{"formula": "hexagonal Ge6Mn6Sc", "sg": "P6/mmm", "xc": "LDA", "electronic DOS in a window of about ±0.4 eV centered on the Fermi energy [states/eV per atom]": 0.696, "spin polarisation in the vicinity of the Fermi level [%]": 15.59, "maximum spin magnetic moment on a single atom [μ_B]": 1.708, "experiment": "ordered moment = 2.12 μB (for Mn, at 1.5 K, by neutron diffraction, on a powder)"}
{"formula": "trigonal C2Mo3N4Ti3", "sg": "P3m1", "xc": "PBE", "electronic DOS in a window of about ±0.4 eV centered on the Fermi energy [states/eV per atom]": 0.429}
{"formula": "orthorhombic N2NbTa", "sg": "Pmm2", "case": "Pmm2 ordering, 50% unlike pairs", "xc": "LDA", "electronic DOS in a window of about ±0.4 eV centered on the Fermi energy [states/eV per atom]": 0.092, "E − E(Pmm2 order, 17% unlike pairs) [meV per atom]": -3.013}
{"formula": "orthorhombic B3COs2", "sg": "Pmn21", "case": "at a pressure of 8 GPa", "xc": "r²SCAN", "electronic DOS in a window of about ±0.4 eV centered on the Fermi energy [states/eV per atom]": 0.334}
{"formula": "tetragonal Nb2Ru9Ta", "sg": "P4/mmm", "case": "under uniaxial strain of -0.8% in the [110] direction", "xc": "PBE", "electronic DOS in a window of about ±0.4 eV centered on the Fermi energy [states/eV per atom]": 1.118, "total energy per atom referenced to zero strain [meV per atom]": 1.087, "σ (uniaxial, tension positive) [GPa]": -2.988}
{"formula": "trigonal ReS8Sn2W", "sg": "P3m1", "xc": "LDA", "electronic DOS in a window of about ±0.4 eV centered on the Fermi energy [states/eV per atom]": 0.232}
{"formula": "hexagonal CLi4OTe6", "sg": "P-62m", "xc": "PBE", "remark": "doubtful", "electronic DOS in a window of about ±0.4 eV centered on the Fermi energy [states/eV per atom]": 0.412}
{"formula": "Co4Hf4Ge7", "sg": "I4/mmm", "case": "-0.5% biaxial strain in the (001) plane", "xc": "PBE", "remark": "doubtful: the average over energy may be far from the value at the Fermi level itself, and can even change the other way", "electronic DOS in a window of about ±0.4 eV centered on the Fermi energy [states/eV per atom]": 0.557}
{"formula": "Ti2CN", "sg": "R-3m", "xc": "r²SCAN", "electronic DOS in a window of about ±0.4 eV centered on the Fermi energy [states/eV per atom]": 0.305, "E − E(P-3m1 ordering) [meV per atom]": -20.77}
{"formula": "trigonal CNb3S2", "sg": "P-3m1", "xc": "WC", "electronic DOS in a window of about ±0.4 eV centered on the Fermi energy [states/eV per atom]": 0.713}
{"formula": "hexagonal Cu10GdSr", "sg": "P6/mmm", "xc": "PBE", "electronic DOS in a window of about ±0.4 eV centered on the Fermi energy [states/eV per atom]": 0.628, "spin polarisation in the vicinity of the Fermi level [%]": -24.31, "maximum spin magnetic moment on a single atom [μ_B]": 6.793}
{"formula": "orthorhombic Ag3CuIn8", "sg": "C222", "case": "under uniaxial strain of -1.6% in the [100] direction", "xc": "PBE", "electronic DOS in a window of about ±0.4 eV centered on the Fermi energy [states/eV per atom]": 0.402, "σ (uniaxial, tension positive) [GPa]": -0.382}